{"compound": "iron rhodium silicide (Fe3RhSi4)", "space_group": "R3, No. 146", "system": "double counting: fixed, bands: r2scan, kelvin: 600", "method": "r²SCAN+DMFT at 600 K with a fixed double counting", "spectral weight on magnetic ions normalised to the total at the poorer edge of the DMFT energy gap, assigned 0 if there is no gap or a broad band sets it [%]": 0.00}
{"compound": "ScIrO4", "space_group": "I41md", "method": "r²SCAN", "E_form [eV atom⁻¹]": -2.03}
{"compound": "lanthanum magnesium nitride (LaMg3N3)", "space_group": "I4132, No. 214", "method": "r²SCAN", "E_form [eV atom⁻¹]": -0.84}
{"compound": "AgMg2(PO4)2", "space_group": "P21/c, No. 14", "method": "r²SCAN", "cell volume per atom [A^3/atom]": 11.6}
{"compound": "Cs4SiBr3", "space_group": "P-42m, No. 111", "method": "diffusion Monte Carlo on cohesion (with LDA's fixed nodes)", "atomisation energy per atom calculated with diffusion QMC [eV atom⁻¹]": 3.02}
{"compound": "Co3B7O13I", "space_group": "R3c, No. 161", "method": "PBEsol+DMFT at 600 K", "relative spectral weight of the magnetic ions at the poorer edge of that gap [%]": 50}
{"compound": "nickel iron aluminum sulfide (NiFeAl2S5)", "space_group": "Cm, No. 8", "method": "r²SCAN+rVV10", "cell volume per atom [A^3/atom]": 16.8}
{"compound": "potassium cyanide (KCN)", "space_group": "Pmmn, No. 59", "system": "(100) surface", "method": "r²SCAN", "specific surface energy [J/m^2]": 0.19}
{"compound": "TbMnAsTe (001)", "space_group": "Pmmn, No. 59", "method": "r²SCAN+rVV10", "specific surface energy [J/m^2]": 0.48}
{"compound": "BaCu3O4", "space_group": "P4/mmm", "method": "HSE", "theoretical energy gap [eV]": 1.72}
{"compound": "magnesium tantalum nitride (MgTa2N4)", "space_group": "I-42d, No. 122", "method": "B3LYP", "net magnetic moment μ [μB/atom]": 0.00}
{"compound": "strontium iron ruthenium oxide (Sr2FeRuO6)", "space_group": "C2/m, No. 12", "method": "r²SCAN+U", "net magnetic moment μ [μB/atom]": 0.00}
{"compound": "barium strontium iron nitride (Ba2SrFeN3)", "space_group": "P21/m, No. 11", "method": "r²SCAN", "net magnetic moment μ [μB/atom]": 0.00}
{"compound": "SnGeSiS6", "space_group": "P21/c, No. 14", "method": "r²SCAN+rVV10", "theoretical density [g/cm3]": 3.24, "E_hull (compound itself excluded from the hull) [meV/atom]": 16, "E_coh [eV atom⁻¹]": 3.96}
{"compound": "MoSbO5", "space_group": "P21/c, No. 14", "method": "r²SCAN+rVV10", "cell volume per atom [A^3/atom]": 11.4}
{"compound": "Ni2Be3B", "space_group": "P63/mmc", "method": "r²SCAN", "modulus of rigidity (G) [GPa]": 143, "tensile modulus [GPa]": 348}
{"compound": "YCuTe2", "space_group": "R-3m", "method": "HSE", "theoretical energy gap [eV]": 1.10, "measured": "YCuTe2 (low-temperature trigonal, P-3m1): band gap = 0.6 eV (ceramic)"}
{"compound": "manganese nitride (Mn4N3)", "space_group": "C2/c, No. 15", "method": "r²SCAN", "E_form [eV atom⁻¹]": -0.54}
{"compound": "Ca2MgBe6Al3P9", "space_group": "P63, No. 173", "method": "r²SCAN", "theoretical density [g/cm3]": 2.42, "E_hull (compound itself excluded from the hull) [meV/atom]": 74, "E_coh [eV atom⁻¹]": 4.02}
{"compound": "manganese orthogermanate (Mn2GeO4)", "space_group": "I-4, No. 82", "method": "r²SCAN+U", "maximum local magnetic moment [μB]": 4.06, "saturation magnetization [T]": 0.00, "min(E_non-FM) − EFM [meV per magnetic atom]": -80.2}
{"compound": "Cr2O3", "space_group": "R-3c", "method": "HSE", "theoretical energy gap [eV]": 4.53, "measured": "band gap = 3.5 eV (eskolaite)"}
{"compound": "Co3Ni4Ge", "space_group": "R-3m", "method": "r²SCAN", "maximum local magnetic moment [μB]": 1.77, "saturation magnetization [T]": 0.95, "magnitude of the spin polarization at the Fermi level [%]": 70, "min(E_non-FM) − EFM [meV per magnetic atom]": 49}
{"compound": "rhenium ruthenium silicide (ReRu3Si4)", "space_group": "R3, No. 146", "method": "r²SCAN", "E_form [eV atom⁻¹]": -0.55}
{"compound": "Ca-Ta-Ni compound CaTa2Ni4", "space_group": "P4/mmm, No. 123", "method": "r²SCAN", "cell volume per atom [A^3/atom]": 16.8}